First-principles data

Compound; Symmetry; Case; measured; Functional; Remark; Result
Cd4Zn2S3Se3; C2/m; -; -; PBEsol; -; ΔHf -0.5 eV/atom
Au2LaSbAs; #129; -; -; PET-OMat-S (machine-learned potential); without LO-TO splitting; highest phonon wavenumber at q = 0 (without LO–TO splitting) 177 cm⁻¹
Pd3PtMg2; #65; +1.5% biaxial strain in the (001) plane; -; HSE12s; -; "density of states within about 0.2 eV of the Fermi energy 0.262 states/eV per atom; elastic strain energy 1.089 meV/atom; average of the two in-plane principal stresses (tension taken as positive) 0.946 GPa"
ordered GaSe0.5S0.5; #10; +0.5% uniaxial strain along [010]; -; PBEsol; -; "longest Ga–neighbour distance in the first coordination sphere 2.524 Å; mean ε_trans -0.218 %"
VSSe; #186; -; -; r2SCAN+rVV10; "not the ground state; doubtful"; "elastic stiffness constant C33 47.42 GPa; elastic stiffness constant C44 11.76 GPa; Voigt-Reuss-Hill Poisson ratio ν_VRH 0.231"
ZrCr2S4; #12; no spin; -; LDA; -; density of states within about 0.4 eV of the Fermi energy 0.864 states/eV per atom
K2O; Pnma; -; -; LDA; -; calculated lowest direct band-gap energy E_dir 2.700 eV
Gd2Si2O7; #12; -; -; PBEsol; -; ΔHf -3.3 eV/atom
Cu2AgPt; #10; -; -; vdW-DF3-opt1; -; "density of states within about 0.2 eV of the Fermi energy 0.337 states/eV per atom; Fermi-surface average of vF 7.397 10⁵ m/s"
InB4P4Sb; #44; -; -; r²SCAN; -; mean atomic volume 15 Å3/atom
IrCsS2; #160; -; -; r²SCAN; -; conduction-band effective mass 0.50 mₑ
AlCaF5; #71; -; AlCaF5 (C2/c): volume = 13.09 Å³/atom (diffraction); PBEsol; -; mean atomic volume 13 Å3/atom
VLi2F6; #162; -; -; PBEsol+SOC; -; net magnetic moment μ 0.1 μB/atom
Pt3Fe2Mo; #123; -0.8% biaxial strain in the (001) plane; -; r²SCAN; -; "density of states within about 0.2 eV of the Fermi energy 0.532 states/eV per atom; spin polarisation near the Fermi level -30.61 %; maximum atom-resolved spin moment 3.348 μB"
InNi4; #74; -; -; PET-OMat-S (machine-learned potential); without LO-TO splitting; highest phonon wavenumber at q = 0 (without LO–TO splitting) 295 cm⁻¹
Ga2In3AsSb4; #44; -; -; PBEsol; -; ΔHf -0.1 eV/atom
GaZn3Au4Ba2; #115; +3% biaxial strain in the (001) plane; -; PBEsol; doubtful; elastic strain energy 4.273 meV/atom
RhCoMo4; #216; -; -; SevenNet-l3i5 (machine-learned potential); -; mean atomic volume 16 Å3/atom
SnZnRb2Te4; #121; -; -; PBEsol; -; calculated lowest direct band-gap energy E_dir 0.972 eV
K3Rb2AuO2Te; P-4m2; -; -; r²SCAN; -; mean atomic volume 32 Å3/atom
CuIn5; Cmmm; -; -; PBEsol; -; mean atomic volume 23 Å3/atom
InNi2Ce; #225; -; -; SevenNet-0 (machine-learned potential); -; incompressibility 99 GPa
AgMg2BaSi; #107; -; -; r²SCAN; -; mean atomic volume 25 Å3/atom
CdAt2; P63mc; -; -; rev-vdW-DF2; -; hole eff. mass (directional harmonic avg.) 0.573 mₑ